First-principles data

Formula  Symmetry  System  measured  Functional  Remark  Result
MnNa2S4Sn  I-4  -  -  HSE06  -  reflectance at 589 nm 16.00 %; n(589 nm) 2.333; imaginary refractive index (589 nm) 0.000; n(193 nm) 2.183; imaginary refractive index (193 nm) 1.024
Sc2Se5Sr2  Ima2  -  -  r2SCAN  -  cell volume per atom 29.2 A^3/atom
Ag13In3  Amm2  uniaxial strain ε = +1% along [100]  -  PBEsol  -  average DOS within approximately ±0.4 eV of the Fermi level 0.293 states/eV per atom; ΔE vs. the undeformed cell 0.617 meV atom⁻¹; σ (uniaxial, tension positive) 0.647 GPa
C2H6Zn  P21/c  on the lattice of C2H6Cd  -  HSE06+D3  -  calculated band-gap energy 5.38 eV
L12 TiPt3  Pm-3m  -  a = 3.916 Å (experimental value quoted from earlier literature)  r2SCAN  -  density 17.39 g/cm^3; average nearest-neighbour interatomic distance 2.775 angstrom; a-axis length 3.925 angstrom; mean bond length between the Ti site and its 12 nearest neighbours 2.775 angstrom
Cu4LaSn2  I4/mcm  using the SrCu4Sn2 cell parameters  -  PET-OMat-S (machine-learned potential)  -  elastic tensor component C44 30.44 GPa; Poisson's ratio from the Hill-averaged bulk and shear moduli 0.308; longitudinal sound velocity v_l (polycrystalline) 4.007 km s⁻¹; transverse acoustic velocity v_T in polycrystalline form 2.111 km s⁻¹; Debye temperature from elastic constants 263.9 K
AlClS  R3m  -  -  r2SCAN+D3(BJ)  -  shear modulus (VRH average) 16.87 GPa; E_VRH 42.50 GPa; elastic tensor component C11 98.70 GPa; elastic tensor component C12 27.75 GPa; elastic tensor component C13 7.28 GPa
Al5N3PAs  Imm2  +1% biaxial strain in the (010) plane  -  r2SCAN  -  cell volume per atom 14.2 A^3/atom
C24H15F6O8PTe8  P-1  -  -  ωB97X  doubtful  calculated band-gap energy 3.39 eV
C18H10S2  P2_1/c  -  -  r2SCAN+D3(BJ)  -  lowest zone-center optical phonon frequency (negative if imaginary) 49.93 cm-1
GeNiTi  P-6m2  -  -  PBEsol  without LO-TO splitting  ω_max(Γ) 304 cm-1
S3SeTiW  R3m  -  -  GFN1-xTB (tight binding)  doubtful: it relaxed to a cell whose proportions differ from the given one's by over 8%  K_0 60 GPa
Al5CoNiTi4  Pm  biaxial ε_∥ = -3%, (010) plane  -  PBEsol  -  cell volume per atom 14.6 A^3/atom
Nb2NiO9Sr3  P-3m1  -  -  MACE-MPA-0 (machine-learned potential)  -  cell volume per atom 13.3 A^3/atom
AsSc  Pm-3m  using the ScSb cell parameters  -  r2SCAN  doubtful  mean carrier speed at the Fermi energy 3.027 10⁵ m/s
BaFeO6Sb  P312  -  -  PBEsol  -  heat of formation -1.80 eV atom⁻¹
CdPd7  Fm-3m  -  -  OFR2  doubtful  average DOS within approximately ±0.2 eV of the Fermi level 1.429 states/eV per atom
TiNb2CrN4  R3m  -  -  PET-OMat-S (machine-learned potential)  without LO-TO splitting  ω_max(Γ) 556 cm-1
r-BN  -  external pressure of 3 GPa  BN (r-BN, R3m) at ambient pressure: a = 2.504, c = 10.01 Å; BN (rhombohedral, R3m) at ambient pressure: density = 2.25 g/cm³  r2SCAN+rVV10  -  a-axis length 2.494 angstrom; c-axis lattice parameter 9.216 angstrom; density 2.490 g/cm^3; average nearest-neighbour interatomic distance 1.440 angstrom; smallest first-neighbour distance of boron 1.440 angstrom; maximum distance from B to its first-shell neighbors 1.440 angstrom
La2Pt3Sn4Zn  P-4m2  -  -  PBEsol  -  cell volume per atom 22.3 A^3/atom
Cr2Cu5Ni  I4/mmm  using the Cr2Co5Ni cell parameters  -  HSE06  -  average DOS within approximately ±0.2 eV of the Fermi level 0.180 states/eV per atom; spin polarization P close to the Fermi level 50.12 %; largest single-site spin moment (m_max) 3.627 μB
CoFe  R-3m  -  -  MEAM (force field)  -  energy relative to the C2/m phase -26.76 meV atom⁻¹
Ba2Fe3O9Sr  P-3m1  +1.5% shear deformation between [11-20] and [1-100]  -  HISS  doubtful: the cells may differ in a second way, such as a distortion that only some of them made, so their differences needn't come from the stated change  largest single-site spin moment (m_max) 3.769 μB
AlCu2  I4/mmm  -  -  SOGGA11  -  cell volume per atom 13.4 A^3/atom
Pt5NiAg4  P4/mmm  on the lattice of Pt5NiZn4  -  BEEF-vdW  -  magnetic moment per atom 0.15 μB/atom
Ca2O4Sn  Pbam  biaxial ε_∥ = +2%, (100) plane  -  HSE06+BSE  -  real part of the complex refractive index at 589 nm with excitonic effects 2.035
GaO6ScW  P-31c  -  -  PET-OMat-S+D3(BJ) (machine-learned potential)  -  shear modulus (VRH average) 81.67 GPa; E_VRH 211.2 GPa; elastic tensor component C11 311.5 GPa; elastic tensor component C12 147.1 GPa; elastic tensor component C13 110.8 GPa; elastic tensor component C33 212.2 GPa
Pb3S2Te  P-3m1  ordered, space group P-3m1, 17% unlike pairs  -  mBEEF  doubtful: it includes the strain energy of another functional's geometry  heat of formation -0.49 eV atom⁻¹
Fe3Ga2Ti  P4/mmm  -  -  PBEsol  -  calculated band-gap energy 0.00 eV
O2Si  P2_1/c  -  O2Si (phase not stated): band gap = 9.0 eV (300 K)  DD-RSH-CAM  -  calculated band-gap energy 11.03 eV
CS2  P4_2/mnm  external pressure of 0.5 GPa  -  PET-OMAD-S+D3(BJ) (machine-learned potential)  -  K_0 10 GPa
Mg3Nb2O8  C2/m  uniaxial strain ε = -1% along [100]  -  MACE-MPA-0+D3(BJ) (machine-learned potential)  -  ΔE vs. the undeformed cell 0.540 meV atom⁻¹; σ (uniaxial, tension positive) -1.405 GPa